Simulation summary

the V-Fe-Pt compound VFePt₆ (space group P4/mmm, #123) was studied in r2SCAN, where its reflectance (450 nm) equals 65 %, its reflectance (550 nm) equals 65 %, its reflectance (633 nm) equals 71 % and its reflectance (650 nm) equals 71 %.
Within r2SCAN, bismuth scandium oxide (Bi₃ScO₆) (space group P2₁/c, #14) is found to have an electron effective mass of 0.57 m_e.
the Ba-Rh-Al compound BaRhAl₂ (space group Cmcm, #63) was studied in r2SCAN, where its formation energy equals -0.65 eV/atom.
CFe₂Ge₂ScZr (space group Cm, #8) was studied in r2SCAN, where its shear modulus equals 79.1 GPa, its Young's modulus equals 199 GPa, its Poisson ratio equals 0.26, its density equals 6.52 g/cm³, its hydrostatic bulk modulus equals 137 GPa and its universal anisotropy index equals 0.44.
Within r2SCAN, calcium tin sulfide (CaSnS₃) (space group R3̄, #148) is found to have a bulk modulus of 63 GPa.
barium iridium silver carbide (Ba₂IrAgC) (space group P4/mmm, #123) was studied in r2SCAN, where its nearest neighbours (Ir–C) equals 1.93 Å, its nearest neighbours (Ba–C) equals 2.94 Å and its nearest neighbours (Ba–Ag) equals 3.52 Å.
Within r²SCAN+rVV10, platinum tin fluoride (PtSnF₆) (space group C2/m, #12) is found to have a hole mass (at 18° from the normal to the bc plane) of 6.2 m_e, a hole mass (at 18° from c) of 20 m_e and a hole mass (along b) of 24 m_e.
magnesium zirconium sulfide (Mg₂ZrS₄) (space group Cmcm, #63) was studied in r2SCAN, where its electron effective mass equals 0.39 m_e.
Within r2SCAN, the V-W-Cr compound V₂WCr (space group P4/mmm, #123) is found to have an interband ε2 (3 eV) of 25 and an interband ε2 (5 eV) of 14.
Within r2SCAN, calcium cadmium oxide (CaCdO₂) (space group P4/mmm, #123) is found to have an electron effective mass of 0.22 m_e.
BaSi6ON8 (space group Imm2) was studied in r2SCAN, where its electron mass (along b) equals 0.79 m_e, its electron mass (along c) equals 1.0 m_e and its electron mass (along a) equals 1.4 m_e.
Within r²SCAN+rVV10, potassium lithium neptunium selenide (KLiNp₂Se₄) (space group Cmcm, #63) is found to have a calculated band gap of 0.07 eV.
Sr2MnO3Cl (space group P4/nmm) was studied in r²SCAN+U, where its site moments (Mn) equals 3.35 μB.
Within r2SCAN, SrPt4Ge12 (space group Im-3) is found to have a states at the Fermi level of 0.49 per eV per atom.
Within r2SCAN, the Sr-Zn-Ga compound Sr₂ZnGa (space group P4/mmm, #123) is found to have a plasma frequency of 4.68 eV, a rms Fermi velocity of 6.16 ×10⁵ m/s, a resistivity times mean free path of 15.0 ×10⁻¹⁶ Ω m², a lowest plasma frequency of 4.08 eV, a highest plasma frequency of 4.95 eV and a resistivity times mean free path along best axis of 13.8 ×10⁻¹⁶ Ω m².
the Zr-Fe compound Zr₃Fe (space group C2/m, #12) was studied in r2SCAN, where its unscreened plasma energy of free electrons equals 2.43 eV, its least unscreened plasma energy over polarisations equals 1.57 eV, its lowest plasmon equals 16.53 eV, its plasmonic quality −ε1/ε2 at 633 nm equals 0.05, its sunlight absorbed by an opaque piece equals 39 % and its daylight through a 10 nm film equals 19 %.
Within r2SCAN, IrAu3Zn4 (space group P4/mmm) is found to have a plasma frequency of 6.61 eV, a rms Fermi velocity of 10.2 ×10⁵ m/s, a resistivity times mean free path of 12.3 ×10⁻¹⁶ Ω m², a lowest plasma frequency of 5.60 eV, a highest plasma frequency of 7.06 eV and a resistivity times mean free path along best axis of 10.7 ×10⁻¹⁶ Ω m².
Sr6Al7O16F (space group I-42d) was studied in r2SCAN, where its calculated least direct gap equals 4.17 eV.
Within r2SCAN, Ag2Au2Ga3 (space group C2/m) is found to have an interband ε2 (3 eV) of 12 and an interband ε2 (5 eV) of 4.1.
the Hf-Sn compound Hf₅Sn₃ (space group P6₃/mcm, #193) was studied in r2SCAN, where its mean interband ε2 from 800 to 2500 nm equals 28.
LiHgOCl (space group Pmma) was studied in r²SCAN+rVV10 shifted to the HSE06 gap, where its onset of direct absorption at 1 per μm equals 3.99 eV, its calculated onset above band gap equals 0.84 eV, its onset of direct absorption at 10 per μm equals 4.48 eV, its direct absorption at 589 nm equals 0.00 per μm and its efficiency of an ideal solar cell 0.5 μm thick by direct absorption equals 0.5 %.
Within r²SCAN+U, MnP3O9 (space group P-1) is found to have a distance to the next valence band of its spin of 0.06 eV.
ScTiZn2 (space group P4/mmm) was studied in r2SCAN, where its resistivity times mean free path along worst axis equals 24.2 ×10⁻¹⁶ Ω m².
Within r²SCAN+rVV10, Ca2IBr3 (space group P-3m1) is found to have a hole mass (in the ab plane) of 3.0 m_e and a hole mass (along c) of 0.64 m_e.
Within r2SCAN, the Sc-Hf-Co compound Sc₂Hf₂Co₃ (space group R3̄m, #166) is found to have a bulk modulus of 105 GPa.
yttrium aluminum silicide (YAlSi) (space group I4₁md, #109) was studied in r2SCAN, where its interband ε2 (3 eV) equals 14 and its interband ε2 (5 eV) equals 10.
Within r2SCAN, strontium zinc tin silicide (Sr₂Zn₂SnSi) (space group P6̄m2, #187) is found to have a volume of 26.1 Å³/atom.
FOV (space group P2₁, #4) was studied in r²SCAN+U, where its formation energy equals -2.84 eV/atom.
the La-Co-Sn compound La₃CoSn (space group P1̄, #2) was studied in r2SCAN, where its elastic constant (C44) equals 13.2 GPa, its elastic constant (C55) equals 21.1 GPa, its elastic constant (C66) equals 19.8 GPa, its elastic constant (C14) equals 7.4 GPa, its elastic constant (C15) equals 0.0 GPa and its elastic constant (C16) equals 5.1 GPa.
NdYbS3 (space group Cmcm) was studied in r2SCAN (remark: Two compounds that might be among its lowest competing phases, NdYb3S6 (from the Materials Project, space group P2_1/m, with 20 atoms in its primitive cell) and Nd4Yb11S22 (structure by analogy, space group C2/m, with 37 atoms in its primitive cell), went uncalculated, so the energy above the hull may be too low; One structure of this formula that might lie lower, NdYbS3 (structure by analogy, space group P2_1/m, with 40 atoms in its primitive cell), went uncalculated, so the energy above the hull may be too low), where its energy above hull equals 19 meV/atom.
the Mg-Pt-Sn compound Mg₂Pt₂Sn (space group Immm, #71) was studied in r2SCAN, where its colour CIELAB (L*) equals 76, its colour CIELAB (a*) equals 3, its colour CIELAB (b*) equals 12 and its colour CIELAB (C*) equals 13.
Within r2SCAN, the Cr-Pt-Sn compound CrPt₉Sn₂ (space group P4/mmm, #123) is found to have a mean Bader basin volume (Cr) of 9.6 Å³, a mean Bader basin volume (Pt) of 17.0 Å³ and a mean Bader basin volume (Sn) of 13.4 Å³.